Simulation summary

compound  space group  measured  theory  volume [Å³ per atom]
triclinic Sc4Ta2B3C  #1  -  HSE  16
AgHg2AlS4  Ama2  -  GGA-PBEsol  23
cubic EuTl3  #221  volume 26.26 Å³/atom (diffraction)  GGA-PBEsol  27
orthorhombic HgZn2S3  #36  -  r²SCAN  22
orthorhombic Mg3SiS  #74  -  MACE-MPA-0 (machine-learned potential)  22
Ag3Cu  P4/nmm  -  EAM (force field)  16
tetragonal ZrCoNi6  #123  -  GGA-PBEsol  12
tetragonal TaW  #129  -  PET-OMat-S (machine-learned potential)  17
tetragonal SrNbNO2  #108  -  MS-B86bl  14
orthorhombic HfZrCuSi4  #63  -  r²SCAN  16
monoclinic Hg2Zn2S3Se  #8  -  HSE  24
trigonal Co2NiAl3  #156  -  EAM (force field)  12
cubic NbAg  #221  -  rSCAN  18
monoclinic Au2Ag2Sn  #15  -  PET-MAD-S 1.6 (machine-learned potential)  19
tetragonal La5CS4  #87  -  GGA-PBEsol  24
TiPdCuIn  F-43m  -  MACE-MPA-0 (machine-learned potential)  16
tetragonal SrAg2Al2  #129  -  HISS  22
trigonal TeP2O6Cl2  #147  -  r²SCAN+rVV10  19
monoclinic Ba2SbSnP  #11  -  HSE  38
orthorhombic Ag2GeS2Te  #36  -  PET-OMat-S (machine-learned potential)  26
orthorhombic Sc6AlGaO2  #69  -  HSE03  17
monoclinic Zr4Pt4SnGeSi2  #6  -  GGA-PBEsol  19
monoclinic BaSrGe4Sb4  #10  -  N12  28
tetragonal Pt3PdNi4  #99  -  r²SCAN  13
tetragonal K3NiO2  #136  K3NiO2 (P41212): volume 21.34 Å³/atom (diffraction)  r²SCAN+rVV10  21
tetragonal V2Bi  #139  -  PET-OMat-S (machine-learned potential)  19
monoclinic Cd6Te5Se  #8  -  PET-OMat-S (machine-learned potential)  35
monoclinic VAu  #11  -  r²SCAN  16
orthorhombic Cu2GeS3  #44  -  r²SCAN  18
cubic PoSe3  #229  -  PET-MAD-S 1.6 (machine-learned potential)  26
Ca4MgIn3  R-3m  -  PET-OMat-S (machine-learned potential)  29
Hf2IrRhAs2  P-4m2  -  LDA  18